Simulation summary

Crystal & Space group & Case & measured & Functional & Result \\
\hline
CdZnSiO$_{4}$ & I2$_{1}$2$_{1}$2$_{1}$, orthorhombic & neutral Cd monovacancy, simulation box of 28 atoms & - & DFT (PBEsol) & calculated widest gap near the Fermi level 2.231 eV; calculated gap between filled and empty levels 0.000 eV \\
GeSi3 & R3m & under +1.5% of biaxial strain in the (0001) plane ({111} on the underlying cubic axes) & - & HSE06@PBE & calculated widest gap near the Fermi level 1.077 eV; calculated gap between filled and empty levels 1.077 eV \\
Mo$_{4}$Se$_{4}$TeS$_{3}$ & Cm, monoclinic & - & - & PBE0@PBE & calculated widest gap near the Fermi level 1.738 eV; calculated gap between filled and empty levels 1.738 eV \\
NaLiGe$_{2}$Si$_{2}$N$_{6}$ & Cm, monoclinic & C on the N site (next to 2 Ge), with 8.33% carbon & - & HSE06@PBE & calculated widest gap near the Fermi level 2.119 eV; calculated gap between filled and empty levels 2.113 eV; net spin moment of the cell 1 μB; largest spin moment on one atom 0.232 μB \\
cadmium(II) sulfide & P6$_{3}$mc, hexagonal & B on the Cd site (site 1 of 4), with 12.5% boron & undoped CdS (phase not stated): band gap 2.43 eV (298 K, direct, bulk value) & r2SCAN meta-GGA & calculated widest gap near the Fermi level 0.952 eV; calculated gap between filled and empty levels 0.000 eV \\
rock-salt potassium chloride & - & - & band gap 8.1 eV (threshold of recombination-luminescence excitation) & HSE06 hybrid DFT & calculated widest gap near the Fermi level 6.287 eV; calculated gap between filled and empty levels 6.287 eV \\
GaAl$_{2}$N$_{3}$ & Cm, monoclinic & neutral N monovacancy (site 6 of 6), simulation box of 24 atoms & GaAl2N3 (alloy, P63mc): band gap 4.87 eV (film, optical transmittance and reflectance) & HSE06 hybrid DFT & calculated widest gap near the Fermi level 2.668 eV; calculated gap between filled and empty levels 0.000 eV \\
Sc$_{3}$InAlN$_{5}$ & R3m, rhombohedral & O on the N site (site 5 of 5), with 20% oxygen & - & DFT (PBE) & calculated widest gap near the Fermi level 0.322 eV; calculated gap between filled and empty levels 0.000 eV \\